Calculated properties

GW (G0W0@PBE) run on GaAl₃O₆ (space group R3, No. 146) finished: computed band gap = 7.4 eV; vs experiment: GaAl3O6 (alloy, R-3c): band gap = 7.88 eV (film, XPS energy-loss onset)
HSE06@PBE run on GeSi5N8 (space group Pm), -0.8% biaxial strain in the (010) plane finished: computed band gap = 5.6 eV
HSE06@PBE run on orthorhombic perovskite zinc metagermanate finished: computed band gap = 3.8 eV
WC run on InAlO₃ (space group R32, No. 155), +1.5% uniaxial strain along [1-100] finished: computed band gap = 2.4 eV
rev-vdW-DF2 run on ZrTaTe₄ (space group P3̄m1, No. 164), +1.5% uniaxial strain along [11-20] finished: computed band gap = 0.0 eV
DFT (LDA) run on CaTaNb₂O₆ (space group Amm2, No. 38), on the lattice of SrTaNb2O6 finished: computed band gap = 0.0 eV
DFT-HSE06 run on Ga₂PSb (space group P4̄m2, No. 115) finished: computed band gap = 0.9 eV
DFT-PBEsol run on Si4Ge3C (space group P-43m) finished: computed band gap = 0.0 eV
HSE06@PBE run on H2CdO2, sheet finished: computed band gap = 3.9 eV
DFT (LDA) run on Pb₂TeS (space group R3̄m, No. 166), +3% biaxial strain in the (0001) plane finished: computed band gap = 0.4 eV
HSE06@PBE run on MgCd₂HgTe₄ (space group Pm, No. 6), +1.12% shear strain between [010] and [100] finished: computed band gap = 1.4 eV
HSE06@PBE run on Zn₂STe (space group P3m1, No. 156) finished: computed band gap = 1.1 eV; vs experiment: ZnS0.5Te0.5 (alloy): band gap = 2.36 eV
optB88-vdW run on InGaS₂ (space group P6̄m2, No. 187), on the lattice of InGaSe2 finished: computed band gap = 0.3 eV
LAK run on InVC₂ (space group R3m, No. 160) finished: computed band gap = 0.8 eV
DFT-PBEsol run on WMoS₂Se₂ (space group P6̄m2, No. 187), +3% biaxial strain in the (0001) plane (remark: doubtful: the gap is so narrow that the bands may be crossed or inverted) finished: computed band gap = 0.1 eV; vs experiment: WMoS2Se2 (alloy, P63/mmc): optical gap = 1.74 eV (nanostructure, UV-Vis absorbance)
DFT-HSE06 run on Cd₃ZnS₃Se (space group R3m, No. 160), +2.4% biaxial strain in the (10-10) plane finished: computed band gap = 2.0 eV
DFT-HSE06 run on Na2BiPO6 (space group R-3) finished: computed band gap = 1.6 eV
HSE06@PBE run on MoSe₂ (molybdenum diselenide), two-dimensional crystal, -0.5% biaxial strain in its plane finished: computed band gap = 2.0 eV
HSEsol run on SrAl2HfO6 (space group P4/mmm) finished: computed band gap = 3.5 eV
WC run on Mo₃ZnN (space group Pm3̄m, No. 221) finished: computed band gap = 0.0 eV
DFT (LDA) run on L11 PdPt (space group R-3m), +4.5% shear strain between [11-20] and [0001] finished: computed band gap = 0.0 eV
DFT-PBE run on cubic rubidium lead iodide finished: computed band gap = 1.3 eV
HSE06@PBE run on GeSi₂N₄ (space group P2₁/m, No. 11), -0.8% uniaxial strain along [010] finished: computed band gap = 5.3 eV
HSEsol run on GaB₃N₂As₂ (space group Pmm2, No. 25) finished: computed band gap = 0.9 eV
GW (G0W0@PBE) run on cubic LaAlO3 (space group Pm-3m), -1.5% uniaxial strain along [111] finished: computed band gap = 4.8 eV; vs experiment: unstrained LaAlO3 (phase not stated): band gap = 5.8 eV
DFT (LDA) run on HfZrSe₂Te₂ (space group P2/m, No. 10), -2.4% uniaxial strain along [001] finished: computed band gap = 0.0 eV
r2SCAN+rVV10 run on rhombohedral molybdenum disulfide, +2.4% uniaxial strain along [11-20] finished: computed band gap = 0.8 eV
DFT-PBE run on 3C-aluminum nitride, +2% uniaxial strain along [001], other dimensions held finished: computed band gap = 3.2 eV; vs experiment: unstrained AlN (zinc blende, F-43m): band gap = 5.34 eV (indirect)
HSE03 run on MgGeZnO₃ (space group P3m1, No. 156) finished: computed band gap = 1.1 eV
DFT (LDA) run on W₃MoS₈ (space group P6̄m2, No. 187) finished: computed band gap = 0.9 eV; vs experiment: Mo0.25W0.75S2 (alloy, P63/mmc): band gap = 2.27 eV (1 layer, 300 K, scanning tunnelling spectroscopy)
DFT-PBE run on Hg₃Bi₂ (space group P3̄m1, No. 164), on the lattice of Au3Bi2 finished: computed band gap = 0.0 eV
HSE06@PBE run on Hg₄Zn₄S₇Se (space group P3m1, No. 156) finished: computed band gap = 1.0 eV